Simulation summary

formula	symmetry	case	method	computed bandgap energy [eV]	measured
tetragonal Ca3Sc2O6	I4/mmm	on the lattice of Ca3Ga2O6	HSE	4.51	-
hexagonal Sc2Co3Al	P63/mmc	-	WC	0.00	-
rhombohedral Co2NiPt2	R3m	on the lattice of Co2NiAl2	HSE	0.00	-
orthorhombic Sc4SiPS2	Fmmm	-	optB88-vdW	0.00	-
WMoS3Se	-	sheet, +2% uniaxial strain in its plane, at right angles to a shortest lattice vector, other dimensions held	GW (G₀W₀@r2SCAN)	2.50	-
tetragonal Nb3Al	P4/mmm	-	MS2	0.00	Nb3Al (Pm-3n): band gap 0 eV (a metal, no gap)
tetragonal Pb2LiCuS2F2	P-4m2	-	HSE12	2.23	-
β-CuCNS	R3m	-3% biaxial strain in the (10-10) plane, other dimensions held	HSE	3.38	unstrained CuCNS (beta, hexagonal (rhombohedral), R3m): band gap 3.6 eV (powder, UV-visible absorption)
Ge3Cl8	F-43c	at 4 GPa	M05	5.75	-
orthorhombic InB6N4As3	Imm2	-	GFN1-xTB (tight binding)	0.00	-
tetragonal Ir4CoAl5	P4/mmm	+2.4% biaxial strain in the (001) plane, other dimensions held	r²SCAN	0.00	-
tetragonal Cs2TaOCl5	I4mm	-	HSE	4.15	-
trigonal In2Al4P5Sb	P3m1	-	HSE	1.00	-
W2Ti2S3Te5	P3m1	-	optB88-vdW	0.00	-
triclinic C12H4F4Cl2Se2	P-1	-	DSH	3.99	-
cubic AuGeSb	F-43m	+1% uniaxial strain along [110]	HSE12s	0.00	-
monoclinic C8H8Sb2Se2	C2/c	at 3 GPa	EV93	0.00	-
MgB4	Pnma	+2.4% biaxial strain in the (100) plane	M06-HF	3.95	-
rhombohedral Ag8In3Bi	R3m	-	AM05	0.00	-
Mo2WCo5Ni4	Pmm2	at 6 GPa	r²SCAN	0.00	-
tetragonal Mg2TiO4	I4/mmm	-	HSE	3.17	-
orthorhombic Cs3NbSe2Te2	Fmm2	-	HSE	2.37	-
orthorhombic ordered Hf0.5Zr1.5MoGe2	Amm2	-	r2SCAN+rVV10	0.00	-
Ta3Pd2PtIn3	P-62m	-	HSE	0.00	-
Al2NAs	Pmma	-	BEEF-vdW	0.00	-
AlBrI2	P-1	at 4 GPa	BEEF-vdW	2.56	-
rhombohedral MgB2GeO6	R-3	+1.5% shear strain between [1-100] and [0001]	r²SCAN	5.31	-
monoclinic Ti2ZrMoSe8	C2/m	+3% biaxial strain in the (100) plane, other dimensions held	HISS	0.00	-
cubic Mg2Y6N	Fm-3m	-2.4% biaxial strain in the (001) plane	r²SCAN	0.00	-
rhombohedral ordered Na0.8Li0.2I	R-3m	-1% biaxial strain in the (11-20) plane	HSE	4.69	-
tetragonal IrPt4Ni3	I4/mmm	-	r2SCAN+rVV10	0.00	-
monoclinic Cs2KHS2O8	C2/m	-	HSE	7.13	-